Calculated properties

Calculations on the S_O defect in pinchite (Hg5O4Cl2) (substitution level 1/16) with HSE06 hybrid DFT yield a computed max. energy gap near E_F of 1.529 eV and a computed gap between the highest occupied and lowest unoccupied levels of 1.529 eV.

With r2SCAN meta-GGA, we obtain for the F_O defect in Ba3 Bi1 Na1 O6 (R-3c) (substitution level 1/24) (remark: doubtful) a computed max. energy gap near E_F of 1.387 eV.

With r2SCAN meta-GGA, we obtain for InGa5As6 (P-4m2) a computed max. energy gap near E_F of 0.693 eV and a computed gap between the highest occupied and lowest unoccupied levels of 0.693 eV.

Calculations on Co substituting for Si in Mg2SiO4 (Fd-3m) (1 in 8) with CAM-B3LYP (remark: doubtful) yield a computed max. energy gap near E_F of 6.217 eV. In experiments on undoped Mg2SiO4 (forsterite, Pnma), the band gap is 8.8 eV (298 K, approximate value).

With HSE06 hybrid DFT, we obtain for the Si_P defect (site 1 of 4) in Al1 Ga5 P6 (Pmm2) (substitution level 1/12) a computed max. energy gap near E_F of 1.565 eV and a computed gap between the highest occupied and lowest unoccupied levels of 0.000 eV.

Calculations on the Sr_Cs defect (site 2 of 3) in Cs3 K1 S2 (P-4m2) (substitution level 1/12) with TPSSh yield a computed max. energy gap near E_F of 1.975 eV, a M_tot per cell of 1 Bohr magnetons and a maximum spin magnetic moment on a single atom of 0.010 Bohr magnetons.

Calculations on the Li_Te defect in alpha-TeO2 (dopant: Li, 25%) with r2SCAN meta-GGA yield a computed max. energy gap near E_F of 1.273 eV and a computed gap between the highest occupied and lowest unoccupied levels of 0.000 eV. When undoped TeO2 (α, P41212) is measured, the optical gap is 3.75 eV.

Calculations on Al4 Ga1 In2 P7 (Cm) with HSE06 hybrid DFT yield a computed max. energy gap near E_F of 2.143 eV and a computed gap between the highest occupied and lowest unoccupied levels of 2.143 eV.

Calculations on F5 Sr1 Ti1 (C2/c) with M06-SX yield a computed max. energy gap near E_F of 4.321 eV, a computed gap between the highest occupied and lowest unoccupied levels of 4.043 eV and a maximum spin magnetic moment on a single atom of 0.919 Bohr magnetons.

Calculations on wolframite-type MgWO4 with DD-r²SCANH yield a computed max. energy gap near E_F of 5.973 eV and a computed gap between the highest occupied and lowest unoccupied levels of 5.973 eV. As measured, MgWO4 (P2/c) has a band gap of 4.06 eV (wolframite, direct, optical absorption).

Calculations on the Sb_As defect in As2 Ge1 Te4 (R-3m) (substitution level 1/8) with GW (G₀W₀@r²SCAN) yield a computed max. energy gap near E_F of 0.469 eV and a computed gap between the highest occupied and lowest unoccupied levels of 0.469 eV.

With HSE06 hybrid DFT, we obtain for the V_Tl (q = 0) defect in cubic perovskite TlMnCl3 (Pm-3m) (30-site supercell) a computed max. energy gap near E_F of 4.151 eV and a computed gap between the highest occupied and lowest unoccupied levels of 0.000 eV.

With HSEsol, we obtain for the P_As defect (site 1 of 7) in Al4 As7 In3 (Cm) (substitution level 1/21) a computed max. energy gap near E_F of 1.388 eV and a computed gap between the highest occupied and lowest unoccupied levels of 1.388 eV.

Calculations on the Na_Ba defect in Ba3 Ge1 O5 (P-43m) (substitution level 1/12) with HSE06 hybrid DFT yield a computed max. energy gap near E_F of 3.766 eV, a computed gap between the highest occupied and lowest unoccupied levels of 0.000 eV, a M_tot per cell of 1 Bohr magnetons and a maximum spin magnetic moment on a single atom of 0.292 Bohr magnetons.

Calculations on the Se_i (q = 0) defect in alpha-BiSeO3Cl (24-site supercell) with r²SCANh yield a computed max. energy gap near E_F of 3.404 eV and a computed gap between the highest occupied and lowest unoccupied levels of 3.404 eV.

With HSE06 hybrid DFT, we obtain for the Te_I defect (site 2 of 2) in Br1 I4 Na5 (I4/mmm) (substitution level 1/12) a computed max. energy gap near E_F of 2.489 eV, a computed gap between the highest occupied and lowest unoccupied levels of 1.213 eV, a M_tot per cell of 1 Bohr magnetons and a maximum spin magnetic moment on a single atom of 0.638 Bohr magnetons.

Calculations on Al5 As3 In1 N3 (Cm) with r²SCAN50 yield a computed max. energy gap near E_F of 2.599 eV and a computed gap between the highest occupied and lowest unoccupied levels of 2.599 eV.

With HSE06 hybrid DFT, we obtain for Al1 N1 O2 Zn2 (Cmc2_1) a computed max. energy gap near E_F of 3.316 eV and a computed gap between the highest occupied and lowest unoccupied levels of 3.316 eV.

With r²SCAN0, we obtain for Sb substituting for Cu in orthorhombic CuGeO3 (Pmma) (1 in 8) (remark: not the ground state) a computed max. energy gap near E_F of 2.911 eV, a computed gap between the highest occupied and lowest unoccupied levels of 0.771 eV, a M_tot per cell of 6 Bohr magnetons and a maximum spin magnetic moment on a single atom of 0.820 Bohr magnetons. In the lab, undoped CuGeO3 (Pmma) shows an optical gap of 3.5 eV (roughly, at an unstated temperature, from the absorption edge).

Calculations on the P_S defect (site 3 of 3) in S3 Te2 Zn5 (R3m) (substitution level 1/12) with DFT (PBEsol) (remark: doubtful: the moment doesn't fit the electron count, so bands are partly filled on this k-mesh) yield a computed max. energy gap near E_F of 0.482 eV and a computed gap between the highest occupied and lowest unoccupied levels of 0.000 eV.

With HSE06 hybrid DFT, we obtain for a neutral S vacancy (site 1 of 3) in BeLa3CrS7 (P63) (24-atom cell) (remark: not the ground state; doubtful) a computed max. energy gap near E_F of 1.575 eV.

With HSE06 hybrid DFT, we obtain for the Ni_Ge defect in alpha-quartz GeO2 (P3_121) (substitution level 1/9) (remark: doubtful) a computed max. energy gap near E_F of 1.567 eV. Experiment gives undoped GeO2 (hexagonal, quartz type, P3121) a band gap of 6.6 eV.

With HSE06 hybrid DFT, we obtain for the Ti_In defect in In1 O4 P1 (I4_1/amd) (substitution level 1/8) (remark: doubtful) a computed max. energy gap near E_F of 3.071 eV. In experiments on undoped In1 O4 P1 (orthorhombic, Cmcm), the band gap is 4.5 eV.

With B1WC, we obtain for the Mo_Sb defect (site 1 of 3) in Sb1 Te1 (P-3m1) (substitution level 1/18) a computed max. energy gap near E_F of 0.379 eV, a computed gap between the highest occupied and lowest unoccupied levels of 0.379 eV, a M_tot per cell of 3 Bohr magnetons and a maximum spin magnetic moment on a single atom of 2.293 Bohr magnetons.